Simulation summary

| compound | symmetry | functional | remark | volume [Å³ per atom] | expt. |
|---|---|---|---|---|---|
| θ-CuAl2 | I4/mcm | rev-vdW-DF2 | - | 14.8 | volume 14.96 Å³/atom (diffraction) |
| monoclinic TiS₃ | P2₁/m, no. 11 | PBEsol | - | 18.1 | volume 18.12 Å³/atom (293 K, diffraction) |
| tetragonal ScAg₂ | I4/mmm, no. 139 | PBE0 | - | 18.8 | - |
| CaSiN2 | Pbca | vdW-DF-cx | - | 12.0 | volume 12.11 Å³/atom (150 K, diffraction) |
| cubic Mg₂Sn | - | MS2 | - | 25.8 | volume 25.80 Å³/atom (diffraction) |
| wolframite-type InTaO₄ | - | r2SCAN+D3 | - | 12.0 | volume 11.98 Å³/atom (diffraction) |
| tetragonal TbPO₄ | - | rVV10 | - | 12.4 | volume 12.18 Å³/atom (diffraction) |
| cubic TiFe | Pm3̄m, no. 221 | r2SCANh | - | 14.2 | volume 13.18 Å³/atom (diffraction) |
| tetragonal scheelite BiVO₄ | I4₁/a, no. 88 | LAK | - | 13.2 | BiVO4 (Pbcn): volume 13.44 Å³/atom (diffraction) |
| rhombohedral SbI₃ | R3̄, no. 148 | BLYP | it relaxed far from the starting structure | 92.8 | volume 42.20 Å³/atom (diffraction) |
| LaNi | Cmcm | BEEF-vdW | - | 23.5 | - |
| monoclinic K₃GdF₆ | P2₁/c, no. 14 | HSEsol | - | 18.6 | - |